DFT results

Nb₂S in P4/nmm, no. 129 was studied in r2SCAN+rVV10+SOC, where its volume equals 17.1 Å³/atom.
3R-S₂Ta in R3m, no. 160 (-2% biaxial strain in the (0001) plane) was studied in optB88-vdW, where its volume equals 19.1 Å³/atom. In the lab, unstrained S2Ta (Fmm2) shows a volume of 35.06 Å³/atom (diffraction).
ordered Mg₀.₅Cd₀.₅S in P4/mmm, no. 123 was studied in r2SCAN, where its volume equals 19.1 Å³/atom.
Within PET-OMAD-S (machine-learned potential), NbRuMo2 in Imm2 is found to have a volume of 15.4 Å³/atom.
Within PBEsol, AsCa₂N₃ in Cmc2₁, no. 36 is found to have a volume of 14.9 Å³/atom.
SnGe3S2Se2 in R3m was studied in PBEsol, where its volume equals 21.7 Å³/atom.
MoNb2Ru3 in P4/mmm was studied in HSE06, where its volume equals 15.2 Å³/atom.
Na2PbCl6 in P-3m1 was studied in HISS+SOC, where its volume equals 33.3 Å³/atom.
Within HSE06, CHfInSc₂ in P4/mmm, no. 123 is found to have a volume of 18.4 Å³/atom.
F₂Hg in Fm3̄m, no. 225 was studied in PET-MAD-S 1.6 (machine-learned potential), where its volume equals 14.2 Å³/atom. In experiments on it, the volume is 14.17 Å³/atom (diffraction).
Al₅RhZr in P4/mmm, no. 123 was studied in HISS, where its volume equals 16.7 Å³/atom.
ordered Na₀.₅K₀.₅H in R3m, no. 160 was studied in SevenNet-0 (machine-learned potential), where its volume equals 19.2 Å³/atom.